crystal; symmetry; theory; result; expt.
Na₃Li₂IO₆; C2/m, No. 12; r²SCAN, of the electrons alone, at long wavelengths; "refractive index 1.647; birefringence 0.036"; -
anhydrous magnesium chloride; Pnma, No. 62; hybrid DFT (HSE06); calculated band gap 6.61 eV; MgCl2 (R-3m): band gap = 7.5 eV (estimated from Cl K X-ray emission and absorption spectra)
TlIn(BO₃)₂; R3̄, No. 148; DD-r²SCANH with spin-orbit coupling; excess of the least direct gap over the band gap by DD-r2SCANH 0.59 eV; -
AlGe3Si6; I-4m2; DFT (r2SCAN); formation energy 0.05 eV/atom; -
BiI₂Br; Pnma, No. 62; r²SCAN+D4; "density-of-states mass of the electrons 1.20 mₑ; electrons' least distance to the next band, among the states near their edge 0.00 eV; electron mass in the lightest direction 0.25 mₑ; electron mass in the heaviest direction 2.06 mₑ; electrons' distance to the next band at their edge 0.08 eV; density-of-states mass of the holes 3.79 mₑ"; -
Pb₂Al₂Te₅; P3̄m1, No. 164; r²SCAN+rVV10; volume 33.8 Å³/atom; -
OsSb2; Pnnm; hybrid DFT (HSE06); calculated least direct gap 1.44 eV; -
CsSb₂I₅Cl₂; Fmm2, No. 42; r²SCAN+rVV10; mean electron effective mass 0.27 m_e; -